rock-salt CdS by r2SCAN meta-GGA → effective mass of electrons 0.23 m_e; vs measured: CdS (wurtzite, P63mc): electron mass 0.205 m_e (single crystal, exciton magneto-absorption)
CuGaO2 in Pm by DFT (PBEsol) → spin polarization near EF -7.29 %, maximum spin magnetic moment on a single atom 0.087 μ_B, energy difference ΔE with respect to the I-42d ordered configuration 77.25 meV atom⁻¹
CO2 in P42/mnm, started as P41212 by MACE-MPA-0+D3(BJ) (machine-learned potential) (remark: doubtful: it relaxed to a cell whose proportions differ from the given one's by over 8%) → formation energy per atom -1.51 eV per atom
triclinic C2H7N3O2 in #2, ε_biax = +1.2% in the (010) plane by HSE06+D3 → cell parameter a 4.316 angstrom, b 6.197 angstrom, unit-cell edge length c 8.592 angstrom, density ρ 1.584 g/cm^3, nearest-neighbor distance averaged over all atoms 1.125 angstrom, shortest C–neighbor distance in the first coordination shell 1.088 angstrom; vs measured: C2H7N3O2 (P-1): a = 4.345, b = 6.295, c = 8.543 Å (single crystal, 293 K, single-crystal X-ray diffraction, on the paper's own axes)
rhombohedral Si5CSn4 in #160, +1% (11-20) biaxial strain, out-of-plane dimension fixed by r2SCAN meta-GGA → D(E) averaged from about 0.2 eV below to about 0.2 eV above EF 0.065 states/eV per atom, ΔE vs. the undeformed cell 2.597 meV atom⁻¹, avg. in-plane stress (+ = tension) 1.788 GPa
rhombohedral In2CdS4 in #166, in the CdBi2S4 lattice by rSCAN → effective mass of electrons 0.39 m_e; vs measured: unstrained In2CdS4 (Fd-3m): electron mass 0.18 m_e
monoclinic CI3F3Si in #12 by r2SCAN+D3(BJ) → effective mass of electrons 1.14 m_e
tetragonal PtTa2SiGe in #87 by r2SCAN+SOC → average volume per atom 15.5 Å^3/atom